LaCo$_2$GeSi [I4mm], (100) surface plane, 8.0 Å film
functional: GGA-PBE
calculated band gap: 0.00 eV

Zn$_2$SiGeN$_4$ [Pc]
functional: GLLB-SC
calculated band gap: 4.47 eV

cubic AlP
functional: GGA-PBEsol
calculated band gap: 1.45 eV
expt.: band gap 2.45 eV (zincblende, 298 K, indirect)

SiGe [Pmma], (100) surface plane, 5.9 Å film, hydrogen-capped
functional: HSE06@PBE
calculated band gap: 2.19 eV
expt.: Si0.5Ge0.5 (alloy, amorphous): optical gap 1.43 eV (film, hydrogenated a-Si,Ge:H, about 50 at.% Ge, magnetron sputtered, Tauc plot)

GeSiN2O [P21]
functional: GGA-PBEsol
calculated band gap: 3.79 eV

MnRh, slab model of the (110) surface, about 8 Å thick, with Re for the outermost Mn
functional: revPBE
calculated band gap: 0.00 eV

SnGe [P$\bar{3}$m1]
functional: GGA-PBE
calculated band gap: 0.00 eV

MgO [Fm-3m], (110) surface, 17.9 Å film
functional: GGA-PBEsol
calculated band gap: 2.18 eV
expt.: bulk MgO (rocksalt, Fm-3m): band gap 7.77 eV (300 K)

CsRbB$_2$C$_{14}$ [Imm2]
functional: HSE06@PBE
remark: doubtful
calculated band gap: 0.68 eV

GaSBr [Pmmn], sheet, 1 layer
functional: HSE06@PBE
calculated band gap: 2.27 eV

zinc-blende HfC
functional: HSE06@PBE
remark: doubtful: the step to a band edge, which was taken from another method's bands, may not hold here
calculated band gap: 0.92 eV

MgZnSn$_2$O$_6$ [R3]
functional: PBE+D3(BJ)
calculated band gap: 2.04 eV

beta-HgS [F-43m], (110) surface, 10.4 Å film
functional: r2SCAN meta-GGA
calculated band gap: 0.83 eV
expt.: HgS (F-43m): optical gap 0.54 eV (film, absorption edge from transmission and reflection)

LaSi$_2$NbO$_8$ [I$\bar{4}$m2], (100) surface plane, 10.3 Å film
functional: HSEsol
calculated band gap: 3.91 eV

Bi$_2$Sb$_2$SeS$_3$Te$_2$ [Pm]
functional: HSE06@PBE
calculated band gap: 1.20 eV

HfGeO$_4$ [I$\bar{4}$m2]
functional: HSE06@PBE
calculated band gap: 4.67 eV

CsKPtCl3Br3 [R3m]
functional: HSEsol
calculated band gap: 2.71 eV

AlGaN$_2$ [P$\bar{4}$m2], (100) surface plane, 11.0 Å film
functional: GGA-PBE
calculated band gap: 2.00 eV

chalcopyrite CuInSe2 [I-42d], (110) surface, 6.1 Å film
functional: HSE06 hybrid DFT
calculated band gap: 1.45 eV
expt.: bulk CuInSe2 (I-42d): band gap 1.04 eV (298 K)

wurtzite ZnS
functional: HSE06@PBE
calculated band gap: 3.38 eV
expt.: band gap 3.91 eV (2H, 2 K, gap at Gamma)

GaAlS3 [C2/m], (100) surface, 22.7 Å film
functional: HSE06@PBE
calculated band gap: 2.42 eV

LiBiO$_3$ [R$\bar{3}$c], (11$\bar{2}$0) surface plane, 10.8 Å film
functional: GGA-PBEsol
calculated band gap: 0.20 eV
expt.: bulk LiBiO3 (Pccn): band gap 1.63 eV

LaFe$_2$P$_2$, slab model of the (101) surface, about 7 Å thick (on the ordered crystal's own axes), with Bi for the outermost P
functional: GGA-PBEsol
calculated band gap: 0.00 eV

HfZrSe4 [C2/m], sheet, 2 layers
functional: PBE0@PBE
remark: doubtful: the step to a band edge, which was taken from another method's bands, may not hold here
calculated band gap: 1.73 eV